Simulation summary

DFT (PBEsol) run on Nb3W5 (space group No. 119) finished: electron-phonon resistivity at 300 K = 4.5 micro-ohm cm
hybrid DFT (HSE06) run on In3BN3P (space group No. 156) finished: calculated band gap Eg = 0.00 eV
r2SCAN+rVV10 run on MgScZnSn (space group No. 216) finished: formation energy = -0.26 eV/atom
PET-MAD-S 1.6 (machine-learned potential) run on Ti2MoGe2 (space group C2/m) (remark: doubtful: the cell is unstable against strain in DFT) finished: B0 = 132 GPa
DFT (PBEsol) run on Sc2TeS (space group No. 194) finished: formation energy = -1.68 eV/atom
r2SCAN-L run on Sn3S2Se4 (space group P3m1), +0.5% uniaxial strain along [0001] finished: calculated band gap Eg = 0.88 eV
DFT (PBEsol) run on Ti5MoCN5 (space group No. 156) finished: formation energy = -1.50 eV/atom
PET-OMat-S (machine-learned potential) run on Sc2VZnN (space group No. 123) finished: volume per atom = 15.5 Å³ per atom
vdW-DF2 run on PbSnSSe (space group No. 160), uniaxially strained by +1.6% along [1-100] finished: calculated min. direct gap = 0.570 eV
DFT-LDA run on V6Mo3TiCr2 (space group No. 71) (remark: doubtful: it includes the strain energy of another functional's geometry) finished: ΔE_mix vs. Fm-3m V2MoCr and Fm-3m V2MoTi = 7.531 meV per atom
BEEF-vdW run on Au7Pt (space group No. 225) finished: electronic density of states near the Fermi level (within about 0.2 eV) = 0.288 states/eV per atom
TM run on AgCd2AlTe4 (space group I-42m), +1.5% biaxial strain in the (001) plane finished: volume per atom = 32.3 Å³ per atom
PET-OMat-S (machine-learned potential) run on BeCdSn2SbAs3 (space group No. 8) finished: formation energy = -0.10 eV/atom
TASK run on Rb3K3Te2F2 (space group No. 69) finished: hole conductivity effective mass (directional harmonic mean) = 0.943 m_0
DFT (PBEsol) run on SrAg2S2 (space group No. 139) finished: volume per atom = 20.5 Å³ per atom
r2SCAN+D3(BJ) run on WMo2S5Te (space group No. 156) (remark: without LO-TO splitting) finished: maximum zone-center phonon frequency (no LO-TO splitting) = 464 cm⁻¹
hybrid DFT (HSE06) run on Rb2P3N3 (space group No. 69) (remark: doubtful: it includes the strain energy of another functional's geometry) finished: ΔE_mix vs. I4/mcm RbN3 and I4/mcm RbP3 = 174.3 meV per atom
DFT (r2SCAN) run on GaAl2BSb4 (space group R3m) finished: volume per atom = 26.5 Å³ per atom
DFT (r2SCAN) run on KAuSe2O8 (space group No. 2) (remark: doubtful: the cell's symmetry or starting geometry may have kept it from a lower structure) finished: volume per atom = 17.6 Å³ per atom
PET-MAD-S 1.6 (machine-learned potential) run on Fr2AsOF5 (space group No. 107) finished: volume per atom = 21.1 Å³ per atom
PET-OMAD-S (machine-learned potential) run on WIr (space group No. 123) (remark: without LO-TO splitting) finished: maximum zone-center phonon frequency (no LO-TO splitting) = 162 cm⁻¹
DFT (PBEsol) run on 8H-SiC, pressure: 4 GPa finished: static εr = 10.5 [lab value: SiC (α, P63mc) at ambient pressure: static permittivity 9.7 (static (0 Hz))]
DFT (r2SCAN) run on LaAgCdSb2 (space group P3m1), +4.5% shear strain between [11-20] and [1-100] finished: calculated band gap Eg = 0.41 eV
PET-OMat-S (machine-learned potential) run on CaSn2Sb (space group No. 123), (001) biaxial strain, ε = -1.5% finished: volume per atom = 27.5 Å³ per atom
PBEsol on HSE06 bands + spin-orbit coupling run on rock-salt AlN, uniaxially strained by +0.8% along [111] finished: direction-averaged μe at 300 K = 779.8 cm² V⁻¹ s⁻¹, electron mobility parallel to the applied stress at 300 K = 885.5 cm² V⁻¹ s⁻¹, electron mobility μe at 300 K averaged over directions normal to the stress axis = 727.0 cm² V⁻¹ s⁻¹, 300 K hole mobility μp, avg. over crystal directions = 87.94 cm² V⁻¹ s⁻¹, 300 K mobility of holes in the loading direction = 34.02 cm² V⁻¹ s⁻¹, mean hole mobility transverse to the applied stress at 300 K = 114.9 cm² V⁻¹ s⁻¹ [lab value: unstrained AlN (P63mc): electron mobility 426 cm²/(V s); unstrained AlN (wurtzite, P63mc): hole mobility 14 cm²/(V s) (highest value)]
hybrid DFT (HSE06) run on Na3HF2 (space group No. 164) finished: me* = 0.55 m_0
DFT-LDA run on Li2HgI4 (space group No. 111) finished: volume per atom = 33.2 Å³ per atom
hybrid DFT (HSE06) run on Pd2B (space group Pnnm), -2.4% biaxial strain in the (100) plane finished: volume per atom = 12.4 Å³ per atom [lab value: unstrained Pd2B (Pnnm): volume 12.47 Å³/atom (diffraction)]
DFT (r2SCAN) run on Ag4Cl3Br (space group I-42m), -1.5% uniaxial strain along [001] (remark: without LO-TO splitting) finished: maximum zone-center phonon frequency (no LO-TO splitting) = 194 cm⁻¹
DFT (PBEsol) run on TaVTi4Ga2 (space group No. 139), (001) biaxial strain, ε = +1% finished: magnetic moment per atom = 0.18 μB per atom
r2SCAN+SOC run on La3CuN3 (space group No. 123) finished: volume per atom = 17.7 Å³ per atom
PET-OMat-S (machine-learned potential) run on TaRu3Ge2 (space group No. 123), uniaxially strained by +1.6% along [001] finished: volume per atom = 14.7 Å³ per atom